Computed values

Within r²SCAN+D3(BJ)-ATM, intermetallic Pt2CuIn (No. 225) is found to have a density of states within about 0.2 eV of the Fermi level of 0.417 states/eV per atom and a mean Fermi velocity of 7.855 10⁵ m/s. Within PBEsol, gallium aluminum arsenide (GaAl3As4) (No. 215) (-3% equibiaxial strain in (001)) is found to have an energy relative to the unstrained cell of 15.00 meV/atom and a mean in-plane stress, positive in tension of -3.600 GPa. thorium osmium hydride (ThOsH6) (No. 166) (under 6 GPa) was studied in PBEsol0, where its volume equals 7.9 Å³ per atom. intermetallic TaPdAl (No. 107) was studied in HSE06, where its volume equals 15.4 Å³ per atom. monoclinic As2Se3 (P21/c) was studied in MACE-MPA-0+D3(BJ) (machine-learned potential) (remark: doubtful: it relaxed to a cell whose proportions differ from the given one's by over 8%), where its volume equals 25.6 Å³ per atom. As measured, it has a volume of 25.93 Å³/atom (diffraction). Within HISS+SOC, strontium lithium arsenide (SrLiAs) (No. 187) is found to have a lowest optical phonon at the zone centre (negative if imaginary) of 100.1 cm⁻¹. GaAl6As7 (R3m) was studied in HSE06 (remark: doubtful: it includes the strain energy of another functional's geometry), where its energy of formation equals -0.62 eV per atom. Within r²SCAN, Lu2Si2O7 (lutetium disilicate) (No. 12) (-1.5% equibiaxial strain in (100)) (remark: without LO-TO splitting) is found to have a top optical phonon of 1101 cm⁻¹. BaTiV2O8 (P-3m1) was studied in HSE06+BSE, where its binding energy of the lowest direct exciton equals 0.771 eV and its refractive index at 589 nm with excitons equals 2.247. CdHgSeTe (No. 160) (+3% equibiaxial strain in (0001)) was studied in GAM (remark: without LO-TO splitting), where its top optical phonon equals 144 cm⁻¹. intermetallic TaRu5Al4 (No. 123) was studied in r²SCAN, where its density of states within about 0.2 eV of the Fermi level equals 0.557 states/eV per atom. PoSe4Te (No. 10) was studied in vdW-DF2, where its bulk modulus equals 24 GPa. intermetallic Co2PdSn4 (No. 166) (+1.5% equibiaxial strain in (0001)) was studied in r²SCAN, where its lowest optical phonon at the zone centre (negative if imaginary) equals 88.05 cm⁻¹. Within PET-OMat-S (machine-learned potential), intermetallic HgSnBi2 (No. 122) is found to have a bulk modulus of 31 GPa. intermetallic ZrTaWMo (No. 6) was studied in PBEsol (remark: without LO-TO splitting), where its top optical phonon equals 218 cm⁻¹. lead iridium oxide (Pb2IrO3) (No. 71) was studied in HSEsol, where its volume equals 15.3 Å³ per atom. barium strontium carbide (BaSrC4) (No. 2) was studied in r²SCAN+D3(BJ)-ATM (remark: doubtful), where its hole mass (harmonic mean over directions) equals 4.149 m_e. NaGaIn2Br6 (R-3) was studied in LDA, where its hole mass (harmonic mean over directions) equals 0.726 m_e. LaIrAu (P-6m2) was studied in PET-OMat-S (machine-learned potential), where its energy of formation equals -0.51 eV per atom. hafnium zirconium carbide (HfZrC) (No. 156) was studied in PBEsol, where its lowest optical phonon at the zone centre (negative if imaginary) equals 155.7 cm⁻¹, its resistivity from phonons at 300 K (in the basal plane) equals 19.61 μΩ cm, its resistivity from phonons at 300 K (along c) equals 43.37 μΩ cm, its electron-phonon coupling constant λ equals 0.253 and its electrons' mean free path at 300 K equals 7.171 nm. Within LDA, 4H-germanium (+2.4% equibiaxial strain in (11-20)) is found to have a calculated band gap of 0.00 eV. Li7O2Cl3 (I4/mmm) (on the lattice of Li7O2Br3) was studied in DD-RSH-CAM, where its calculated band gap equals 8.07 eV. Within PET-OMat-S (machine-learned potential), magnesium nickel antimonide (MgNi4Sb) (No. 216) is found to have a lowest optical phonon at the zone centre (negative if imaginary) of -33.56 cm⁻¹. Within PBEsol, 3R-silver indium oxide (-3% axial strain along [11-20] at fixed cross-section) is found to have an energy relative to the unstrained cell of 7.432 meV/atom and a uniaxial stress, positive in tension of -5.570 GPa. AlAs4Ga3In2P2 (No. 1) was studied in PBEsol, where its mean electron mass equals 0.06 electron masses. Within HSE06, cubic zirconium trialuminide is found to have a density of states within about 0.2 eV of the Fermi level of 0.463 states/eV per atom and a mean Fermi velocity of 7.238 10⁵ m/s. rubidium tin aluminum fluoride (RbSnAlF6) (No. 1) was studied in r²SCAN (remark: doubtful: this method may have relaxed the cell to another structure than the given one; without LO-TO splitting), where its top optical phonon equals 644 cm⁻¹. potassium strontium rhodium hydride (KSrRhH6) (No. 216) (+3% equibiaxial strain in (110)) was studied in RS-DDH, where its calculated band gap equals 5.32 eV. intermetallic NiRu3Co4 (No. 21) was studied in LDA (remark: doubtful: it includes the strain energy of another functional's geometry), where its energy of formation equals 0.17 eV per atom. Within r²SCAN, B2Ga3P5 (No. 160) is found to have a hole mass (harmonic mean over directions) of 0.263 m_e. Within PBEsol, intermetallic HfGaAl2 (No. 139) is found to have an energy of formation of -0.45 eV per atom. Within PBEsol, intermetallic LuIr (No. 194) is found to have a volume of 21.1 Å³ per atom. In experiments on LuIr (Pm-3m), the volume is 18.50 Å³/atom (diffraction).